DFT results

Calculations on La2MnIr4As3 (P-4m2) with HSE06 (remark: not the ground state) yield a density of states within about 0.2 eV of the Fermi energy of 0.308 states/eV per atom, a spin polarization near the Fermi level of -13.34 % and a largest local magnetic moment (spin contribution) of 3.880 Bohr magnetons.
With HSE06, we obtain for CdF4H2 (#12) (at 5 GPa) a calculated min. direct gap of 7.171 eV and a direction-averaged hole mass m_h (harmonic mean) of 2.490 m₀.
Calculations on CuF6Rb (#148) (using the RbAuF6 cell parameters) with PBEsol (remark: doubtful: two programs disagree under PBEsol) yield a m_e* of 5.15 m₀.
Calculations on MgGeO3 (P21/m) (-1.5% uniaxial strain along [010]) with SCAN0 yield a calculated E_g of 6.4 eV. As measured, unstrained MgGeO3 (Pbca) has an optical gap of 5.68 eV (polycrystal, 295 K, diffuse reflectance).
With MACE-MPA-0 (machine-learned potential), we obtain for Ca2LuNi7P3 (I-4m2) an elastic tensor component C44 of 49.94 GPa, a ν_VRH of 0.321, a polycrystalline longitudinal elastic wave velocity v_l of 5.225 km s⁻¹, a transverse sound velocity v_t of the polycrystalline aggregate of 2.685 km s⁻¹ and a θ_D^el of 364.0 K.
With rVV10, we obtain for Nb2PdTe6 (#12) (uniaxial [010] strain of -3%) a calculated E_g of 0.0 eV.
Calculations on Co12Ga3Ir (#123) with PBEsol yield a net magnetization of 0.8 Bohr magnetons per atom.
Calculations on NpI3 (P63/m) with SevenNet-0+D3(BJ) (machine-learned potential) (remark: without LO-TO splitting) yield a highest optical phonon frequency at Γ of 114 cm-1.